HSE06 hybrid DFT run on Cu₂Ni₃Co₃Nb₄ (space group Pm), +1.6% biaxial strain in the (001) plane, other dimensions held (remark: doubtful: this method may have relaxed the cell to another structure than the given one) finished: electronic density of states near the Fermi level (within about 0.4 eV) = 0.794 states/eV per atom
r2SCAN meta-GGA run on Mn₆WMo₂Si₃ (space group C2/m) finished: a = 8.183 Å, b lattice parameter = 5.683 Å, cell length c = 6.400 Å, ρ = 9.192 g/cm^3, average nearest-neighbour interatomic distance = 2.489 Å, angle between the a and c axes of the conventional cell = 106.6 deg
DFT-LDA run on Pd₉Re₂Zr (space group P4/mmm) finished: total magnetic moment per atom = 0.1 Bohr magnetons per atom
HSE06 hybrid DFT run on Sn₃TiS₄Se₄ (space group Pm), +1.5% uniaxial strain along [010] finished: theoretical band gap Eg = 0.4 eV
HSE06 hybrid DFT run on Ag₂Nb₃ (space group P6₃/mmc) finished: theoretical band gap Eg = 0.0 eV
HSE06 hybrid DFT run on MoZr₈ (space group I4/mmm) finished: electronic density of states near the Fermi level (within about 0.2 eV) = 1.244 states/eV per atom
TM run on Ti3Ag2Al (space group P4/mmm) (remark: doubtful: it includes the strain energy of another functional's geometry) finished: enthalpy of formation = -0.1 eV atom⁻¹
MACE-MPA-0 (machine-learned potential) run on SrAl2ZrO6 (space group R32) (remark: without LO-TO splitting) finished: highest Γ-point phonon frequency = 766 1/cm
GGA-PBEsol run on GaTaZrC (space group P3̄m1) finished: enthalpy of formation = -0.7 eV atom⁻¹
MS1 run on HfLaSbO₆ (space group P312) (remark: doubtful) finished: harmonic average of the effective mass of holes over crystal directions = 3.258 m_e
r2SCAN+D3(BJ) run on LaAsO₃ (space group R3m) (remark: doubtful: it relaxed to a cell whose proportions differ from the given one's by over 8%) finished: harmonic average of the effective mass of holes over crystal directions = 3.924 m_e
WC run on Al₆Cu₃Ru (space group P3m1) (remark: doubtful: it includes the strain energy of another functional's geometry) finished: enthalpy of formation = -0.3 eV atom⁻¹
r2SCAN meta-GGA run on ZnCd₅S₃Se₃ (space group P3m1), -2.25% biaxial strain in the (10-10) plane, other dimensions held finished: average nearest-neighbour interatomic distance = 2.498 Å, smallest first-neighbour distance of zinc = 2.420 Å, largest Zn–ligand distance in the first coordination shell = 2.471 Å
MN15-L run on CdLi₄N₂ (space group C2/m), +2.4% biaxial strain in the (0001) plane, other dimensions held finished: strong-absorption onset (α = 10 μm⁻¹) = 2.184 eV, 589 nm reflectivity = 29.20 %, 589 nm refractive index = 3.306, 193 nm refractive index = 1.406, imaginary refractive index (193 nm) = 1.126
MGGAC run on Mo₂Sr₂CP₂ (space group C2/m), +2% biaxial strain in the (100) plane, other dimensions held finished: electronic density of states near the Fermi level (within about 0.2 eV) = 0.677 states/eV per atom
MACE-MPA-0 (machine-learned potential) run on LaNi4Al2 (space group I4/mmm) finished: enthalpy of formation = -0.5 eV atom⁻¹
PET-OMAD-S (machine-learned potential) run on MoLi₂Se₄ (space group Fd3̄m) finished: aggregate compressional wave velocity VP = 3.553 km/s, transverse elastic wave velocity in the polycrystal = 1.841 km/s, Debye temperature (elastic) = 217.0 K
HSE06 hybrid DFT run on Au₂Rh₂Pb₄CN (space group I4/mmm) finished: volume per atom = 21 Å³ per atom
DD-RSH-CAM run on TiZnO₃ (space group R3̄), R-3 order with 38% unlike pairs finished: theoretical band gap Eg = 5.2 eV [experiment: TiZnO3 (rhombohedral, R-3): optical gap = 3.28 eV (direct Tauc plot, phase assigned within multiphase powder, diffuse reflectance Tauc plot)]
HSE06 hybrid DFT run on Ga₂PAs (space group P3̄m1), on the lattice of Al2PAs finished: electronic density of states near the Fermi level (within about 0.4 eV) = 0.240 states/eV per atom
GGA-PBEsol run on Al₃B₂Sb₅ (space group I4̄m2), -4.5% biaxial strain in the (001) plane, other dimensions held (remark: doubtful: two programs disagree under PBEsol) finished: E_strain = 52.13 meV/atom
RPA@r2SCAN run on Mo₂NbSiC₄ (space group P3m1), P3m1 order with 40% unlike pairs finished: energy relative to the P3m1 ordering with 20% unlike pairs = 23.59 meV/atom
PET-OMAD-S (machine-learned potential) run on InSr (space group Pm3̄m) finished: volume per atom = 32 Å³ per atom
MACE-MPA-0 (machine-learned potential) run on Al₆CuPtRh (space group P4mm) finished: Voigt–Reuss–Hill shear modulus = 49.74 GPa, Young's modulus (Voigt–Reuss–Hill average) = 130.9 GPa, elastic constant C11 = 214.8 GPa, elastic constant C12 = 44.49 GPa, elastic constant C13 = 78.69 GPa, elastic constant C33 = 241.3 GPa
GGA-PBEsol run on Li₁₄P₂N₆O₃ (space group P3̄), -2.4% biaxial strain in the (0001) plane (remark: doubtful) finished: harmonic average of the effective mass of holes over crystal directions = 2.140 m_e
HSE06 hybrid DFT run on ZrAg₃NaSe₂S₂ (space group Cmm2) finished: strong-absorption onset (α = 10 μm⁻¹) = 3.571 eV, 589 nm reflectivity = 17.74 %, 589 nm refractive index = 2.456, imaginary refractive index (589 nm) = 0.000, 193 nm refractive index = 1.852, imaginary refractive index (193 nm) = 1.193
r2SCAN meta-GGA run on rutile MoO₂, -1.5% biaxial strain in the (110) plane finished: a = 4.617 Å, cell length c = 3.141 Å, ρ = 6.347 g/cm^3, average nearest-neighbour interatomic distance = 1.985 Å, smallest first-neighbour distance of molybdenum = 1.964 Å, largest Mo–ligand distance in the first coordination shell = 2.036 Å [experiment: unstrained MoO2 (P42/mnm): a = 4.847, c = 2.814 Å (diffraction); unstrained MoO2 (tugarinovite, P21/c): density = 6.58 g/cm³ (calculated from X-ray cell)]
MGGAC run on Nb4O5 (space group P42/nmc), -2.4% biaxial strain in the (110) plane finished: theoretical band gap Eg = 0.0 eV
GGA-PBEsol run on TiScO₃ (space group Pmn2₁) (remark: doubtful: the gap is so narrow that the bands may be crossed or inverted) finished: theoretical band gap Eg = 0.1 eV
r2SCAN meta-GGA run on Ta3NbMo2 (space group I4/mmm), +0.5% biaxial strain in the (001) plane finished: a = 4.611 Å, cell length c = 19.41 Å, ρ = 13.32 g/cm^3, average nearest-neighbour interatomic distance = 2.805 Å, smallest first-neighbour distance of niobium = 2.823 Å, largest Nb–ligand distance in the first coordination shell = 2.830 Å
WC run on MoZr₄N₅ (space group R3̄m) (remark: doubtful: it includes the strain energy of another functional's geometry) finished: enthalpy of formation = -1.6 eV atom⁻¹
SevenNet-l3i5 (machine-learned potential) run on W (space group Pm3̄n), +2% uniaxial strain along [111], other dimensions held finished: E_strain = 7.946 meV/atom, σ_uniaxial (tensile > 0) = 7.595 GPa